DFT results

Q: What does rVV10 give for triclinic C$_{26}$H$_{34}$N$_{4}$ (P$\bar{1}$, no. 2) (under 3 GPa) (remark: doubtful: the cell isn't fully relaxed)?
A: The volume is 7.0 Å³/atom.
Measurements on C26H34N4 (P-1) at ambient pressure find a volume of 8.30 Å³/atom (173 K, diffraction).

Task: estimate the MACE-MPA-0 (machine-learned potential) result for trigonal IrO$_{6}$Ru$_{2}$ (P$\bar{3}$m1, no. 164) (+0.8% isotropic strain within the (0001) plane).
Answer: volume 9.9 Å³/atom

Task: estimate the PET-OMAD-S (machine-learned potential) result for rhombohedral Pb$_{4}$Se$_{5}$Sn (R$\bar{3}$m, no. 166) (under 1.5 GPa).
Answer: volume 27.2 Å³/atom

Q: What does PBEsol give for monoclinic Ba$_{2}$LaO$_{6}$Rh (C2/m, no. 12)?
A: The volume is 15.2 Å³/atom.